First-principles data

When SnGe3O8 (C222) is calculated with WC (remark: doubtful: it includes the strain energy of another functional's geometry), the E_mix (ref. SnO2 and GeO2, both I41/amd) is 35.59 meV per atom.
When CdGeP2 (R3m) is calculated with LDA, the D(E) averaged from about 0.4 eV below to about 0.4 eV above E_F is 0.266 states/eV per atom.
When the (100) surface plane of rammelsbergite (NiAs2) (9.3 Å film) is calculated with PBEsol (remark: doubtful: it includes the strain energy of another functional's geometry), the specific surface energy is 1.45 J/m2.
We ran PBE on CaTiB4C4 (P4/m) and found that its D(E) averaged from about 0.4 eV below to about 0.4 eV above E_F is 0.158 states/eV per atom.
We ran PBEsol on LaZn5 (P6/mmm) and found that its cell volume per atom is 17.4 A^3/atom. In experiments on it, the volume is 18.36 Å³/atom (296 K, diffraction).
We ran r2SCAN on KH2N (P4_2/ncm) and found that its cell volume per atom is 12.6 A^3/atom. In experiments on KH2N (P21/m), the volume is 13.86 Å³/atom (diffraction).
We ran PBE on CrB-type CaSi(001) (9.7 Å film) and found that its specific surface energy is 0.83 J/m2.
We ran MS2 on Sn2GeSe6 (R-3) and found that its hole eff. mass (directional harmonic avg.) is 0.565 m0.
When the (001) surface of BaNi2As2 (C2/m) (7.8 Å film) is calculated with r2SCAN, the D(E) averaged from about 0.2 eV below to about 0.2 eV above E_F is 0.520 states/eV per atom.
When a substitutional antimony impurity at the tin site (SbSn) in 1T-SnS2 (under -1.2% of biaxial strain in the (0001) plane, 1 in 9) is calculated with PBE+D3(BJ), the substitution energy E_sub is 1.07 eV.
We ran r²SCAN+D3(BJ)-ATM on ordered Al0.125In0.25Ga0.625As (I-4m2) and found that its hole eff. mass (directional harmonic avg.) is 0.124 m0 and its E_mix (ref. InGa3As4 and Al3InAs4, both P-43m) is 1.098 meV per atom.
When WN(10-10) (P6_3/mmc) (9.8 Å film) is calculated with PET-MAD-S 1.6 (machine-learned potential), the specific surface energy is 0.95 J/m2.
When ordered Hf0.5Ti0.5O2(001) (P2/c) (10.1 Å film) is calculated with HSEsol, the calculated bandgap energy is 3.71 eV. Experiment gives Hf0.5Ti0.5O2 (orthorhombic, Pbcn) an optical gap of 3.42 eV (film, annealed, indirect allowed transition, XPS Hf:Ti 0.38:0.62, optical absorption).
We ran PBE on L12 Pd3Fe(111) (Pm-3m) (9.0 Å film) and found that its calculated bandgap energy is 0.00 eV. Experimentally, bulk Pd3Fe (Pm-3m) has a band gap of 0 eV (a metal, no gap).
When CsRbPt3S4 (Fmm2) is calculated with PBEsol, the formation enthalpy is -0.76 eV per atom.
When a substitutional zinc impurity at the indium site (ZnIn) in Pt5InP (P4/mmm) (1 in 4) is calculated with PBEsol, the D(E) averaged from about 0.4 eV below to about 0.4 eV above E_F is 0.249 states/eV per atom.
When RbTlO(100) (P4/nmm) (5.1 Å film) is calculated with PBE, the CBM depth below vacuum is 2.31 eV.
We ran PBEsol on TlAuP2(11-20) (R3m) (4.0 Å film) and found that its D(E) averaged from about 0.2 eV below to about 0.2 eV above E_F is 0.494 states/eV per atom.
We ran PBE+D3(BJ) on a sheet of 4Hc-TaSe2 (1 layer) and found that its cleavage energy E_cl is 0.58 J/m2.
We ran revPBE on a neutral Sc vacancy (site 2 of 2) in LaSc2BiO6 (R3) (30-atom cell) and found that its calculated largest E_g near the Fermi energy is 2.680 eV and its calculated HOMO-LUMO energy gap ΔE_HL is 0.276 eV.
We ran SevenNet-0 (machine-learned potential) on a neutral Ge-on-P antisite (site 3 of 3) in a sheet of GeP (36-atom cell, Ge-rich) and found that its formation enthalpy is 0.45 eV.
When ordered SnGe0.5Si0.5CN4 (Pm) is calculated with LAK (remark: doubtful), the effective mass of electrons is 0.44 m0.
We ran RPBE on MgGeO3 (C2/m) and found that its effective mass of electrons is 0.34 m0.
When cubic SrTiO3 is calculated with PBE, the isotropic aggregate V_P is 7.970 km s⁻¹, the transverse elastic wave velocity in the polycrystal is 4.677 km s⁻¹ and the elastic-constant Debye temperature T_D is 669.5 K. As measured, it has a longitudinal speed of sound of 8.03 km/s (perovskite, isotropic aggregate value), a transverse speed of sound of 4.778 km/s (perovskite, 298 K, Hill average of single-crystal elastic constants, ultrasonic pulse) and a Debye temperature of 515 K (from heat capacity below 9 K, on a single crystal).
We ran HSE06@PBE on a sheet of tetragonal BiOCl (P4/nmm) (3 layers) and found that its calculated bandgap energy is 3.64 eV. Experiment gives BiOCl (P4/nmm) a band gap of 3.21 eV (undoped).
When HfZr2Ta3N6 (P-62m) is calculated with PBE, the cell volume per atom is 11.3 A^3/atom.
When BiSbSe2Te (P2/m) is calculated with PBE+D3(BJ), the a-axis lattice constant is 7.235 Å, the lattice constant b is 4.165 Å, the cell length c is 9.916 Å, the density is 7.062 g/cm^3, the mean NN distance is 2.893 Å and the lattice parameter β (conventional cell) is 104.1 degrees.
When Li2AuGa(110) (F-43m) (8.7 Å film) is calculated with LDA (remark: doubtful: it includes the strain energy of another functional's geometry), the specific surface energy is 1.13 J/m2.
We ran SevenNet-l3i5 (machine-learned potential) on SrCO3(110) (Pnma) (8.4 Å film) and found that its specific surface energy is 0.60 J/m2.
We ran r2SCAN on TlAlPAs(11-20) (P3m1) (8.2 Å film) and found that its mean NN distance is 2.439 Å, its distance between the top and bottom atomic planes of the slab is 7.186 Å and its shortest interatomic distance is 2.323 Å.
We ran PBEsol+D3 on Cd2SiO4 (Pbam) and found that its calculated bandgap energy is 1.02 eV.
We ran r2SCAN on YSc2N3(010) (C2/m) (14.8 Å film) and found that its CBM depth below vacuum is 2.42 eV.